DFT results

Within DFT (PBEsol), SrZrRh2 in P4/mmm is found to have a lowest q = 0 optical phonon frequency ν_opt (minus sign if imaginary) of 79.95 1/cm. Within DFT (PBEsol), Rh2NiInB in P4/mmm is found to have a volume per atom of 13.0 Å3/atom. CsNaS in P6_3/mmc was studied in DFT (r2SCAN), where its CBM effective mass equals 0.33 m_0. Within DFT (r2SCAN), GaAl5N5P in P3m1 (+1% (0001) biaxial strain) is found to have a volume per atom of 11.9 Å3/atom. NaBO2 in Cmc2_1 (ε_[010] = -3%, uniaxial) was studied in DFT (PBEsol), where its E_strain equals 1.859 meV/atom and its tension-positive uniaxial stress equals -1.421 GPa. Within DFT (PBEsol), LuCoC2 in Amm2 (+2.25% shear strain between [001] and [010]) (remark: doubtful: the differences between the cells may be largely numerical noise or rounding; without LO-TO splitting) is found to have a highest optical phonon frequency at Γ of 1325 1/cm. Within DFT (r2SCAN), weberite-type La3TaO7 (ε_[100] = -1%, uniaxial) (remark: without LO-TO splitting) is found to have a highest optical phonon frequency at Γ of 840 1/cm. Mg2LiInS4 in I-42m was studied in HISS, where its theoretical minimum direct energy gap equals 4.335 eV. Within DFT (PBEsol), TiVCo2P2 in P-4m2 is found to have an E_f of -0.85 eV atom⁻¹. Within PET-MAD-S 1.6 (machine-learned potential), LaCu2Al in R-3m is found to have a lowest q = 0 optical phonon frequency ν_opt (minus sign if imaginary) of 100.1 1/cm. Within PET-OMAD-S+D3(BJ) (machine-learned potential), Al2CO in R-3m (at 6 GPa) is found to have a volume per atom of 9.5 Å3/atom. Within PET-MAD-S 1.6+D3(BJ) (machine-learned potential), calcium ferrite-type SrIn2O4 (-3% (010) biaxial strain) is found to have a volume per atom of 12.6 Å3/atom. When unstrained SrIn2O4 (Pnma) is measured, the volume is 13.10 Å³/atom (diffraction). AgZn2InSe4 in I-42m was studied in r²SCAN+rVV10, where its orientationally averaged effective hole mass (harmonic average) equals 0.237 m_0. Within HSE03, PdGaSn in F-43m (in the PdAlSn lattice) is found to have a theoretical band gap of 0.00 eV. Within DFT (PBEsol), ScTiFeRe3 in R3m is found to have a net magnetic moment μ of 0.38 μB per atom. Within r²SCAN+D3(BJ), HSbS2 in C2/m is found to have a CBM effective mass of 0.41 m_0. SnSe2 in R-3m was studied in r²SCAN+D3(BJ), where its lowest q = 0 optical phonon frequency ν_opt (minus sign if imaginary) equals 111.1 1/cm. Within DFT (PBEsol), P2O2Te in I4/mmm (remark: without LO-TO splitting) is found to have a highest optical phonon frequency at Γ of 427 1/cm. Within hybrid DFT (HSE06), HfZr3Ga2 in Fmm2 is found to have a theoretical band gap of 0.00 eV. Within WC, CsK2ScP2O8 in P-3m1 is found to have a theoretical minimum direct energy gap of 4.293 eV. PdCu3 in I4/mmm was studied in EAM (force field), where its volume per atom equals 12.7 Å3/atom. Experimentally, PdCu3 (P4/mmm) has a volume of 12.50 Å³/atom (diffraction). Within PET-OMat-S (machine-learned potential), RuPSe in P21/c (+2.25% biaxial strain in the (001) plane, other dimensions held) is found to have a lowest q = 0 optical phonon frequency ν_opt (minus sign if imaginary) of 123.8 1/cm. MgZn2SeTe2 in P3m1 was studied in PET-OMAD-S (machine-learned potential), where its elastic stiffness constant C44 equals 15.95 GPa, its Poisson's ratio (Hill) equals 0.321, its longitudinal wave speed cL in a polycrystal equals 3.814 km s⁻¹, its vt (polycrystal) equals 1.960 km s⁻¹ and its Debye temperature derived from elastic moduli equals 216.2 K. PbHg2ZnTe4 in Pmm2 was studied in PET-MAD-S 1.6+D3(BJ) (machine-learned potential), where its volume per atom equals 35.4 Å3/atom.